Computed values

Compound, Space group, System, Theory, Remark, Result, measured
VAu₃, P4/nmm, "(110) face, 6.6 Å thick layer", PBEsol, -, ⟨d_NN⟩ 2.661 Å; film thickness measured between the outermost atomic centers 4.475 Å; min. internuclear distance 2.409 Å, -
Mg₂Ga₉Al, P4/mmm, "neutral magnesium vacancy (VMg), 24-atom supercell", vdW-DF2, -, mean density of states in a window of roughly ±0.4 eV centred on E_F 0.386 states/eV per atom, -
HfZr₂N, Cmc2₁, "(100) face, 8.0 Å thick layer", r²SCAN+SOC, doubtful: it includes the strain energy of another functional's geometry, surface energy per unit area 2.19 J m⁻², -
MoAl₁₂, Im3̄, "vanadium replacing molybdenum, sublattice concentration 1/4", r²SCAN, doubtful, energy of substitution 0.55 eV, -
Pd₂B, Pnnm, "(110) face, 3.5 Å thick layer", PBEsol, -, WF 4.63 eV, -
TiAl3-type Pd₃In, I4/mmm, "rhodium replacing palladium (RhPd) (site 2 of 2), sublattice concentration 1/24", r²SCAN, -, mean density of states in a window of roughly ±0.4 eV centred on E_F 0.608 states/eV per atom, -
Cd₂HgZn₃Se₆, Cm, -, evGW0@r²SCAN, -, theoretical largest E_g near the Fermi energy 1.369 eV; theoretical E_LUMO − E_HOMO 1.369 eV, -
NbNi₂Al, P4/mmm, -, MACE-MPA-0 (machine-learned potential), -, B_0 197 GPa, -
NiC₂N₂S₂, C2/m, -, rVV10, -, largest on-site spin moment 1.342 Bohr magnetons, "ordered moment 1.75 μB (for Ni, 1.5 K, neutron powder diffraction)"
Pd₅Au₂Al, I4/mmm, "neutral palladium vacancy (VPd) (next to 4 Al and 8 Pd), 32-atom supercell", LAK, -, mean density of states in a window of roughly ±0.4 eV centred on E_F 0.563 states/eV per atom, -
Zn6Se5Te, P31m, "neutral Te-on-Se antisite (site 2 of 2), 36-atom cell", r²SCAN, -, mean outward displacement of first-shell atoms from the defect site 0.130 Å; maximum atomic displacement in the host lattice 0.137 Å, -
Ge₂SbTe₄, C2/m, "(110) face, 7.8 Å thick layer", HSE06, -, theoretical band gap 0.00 eV, -